Calculations on Zn4SSePo2 in I-42m, No. 121 (+3% uniaxial strain along [110]) with DFT-r2SCAN yield a mean atomic volume of 26 Å3/atom.

With DFT-r2SCAN, we obtain for Mg2HgSe2Te in Cmc2_1, No. 36 a mean atomic volume of 29 Å3/atom.

With DFT-r2SCAN, we obtain for Pb4HgSe5 in R-3m, No. 166 (remark: doubtful) a conduction-band effective mass of 0.25 m_0.

With r2SCAN+rVV10, we obtain for ZnSnSeTe in P3m1, No. 156 a density of 5.543 g/cm³, an average distance from each atom to its closest neighbor of 2.657 Å, a unit cell dimension a of 4.116 Å, a c of 15.95 Å and an average nearest-neighbor distance at the 4-coordinate Zn site of 2.558 Å.

With DFT-r2SCAN, we obtain for Pb3CdSnTe5 in R3m, No. 160 (-0.8% biaxial strain in the (0001) plane) a conduction-band effective mass of 0.13 m_0.

Experimentally, In2Te3 (F-43m) has a volume of 35.18 Å³/atom (diffraction). With vdW-DF-C09, we obtain for In2Te3 in Imm2 a mean atomic volume of 35 Å3/atom.

Calculations on tin(II) bromide in Pnma, No. 62 with r2SCAN+rVV10 yield a mean atomic volume of 31 Å3/atom.

Calculations on Y2PtZnO6 in R-3 with DD-RSH-CAM yield a computed E_g^dir of 4.793 eV.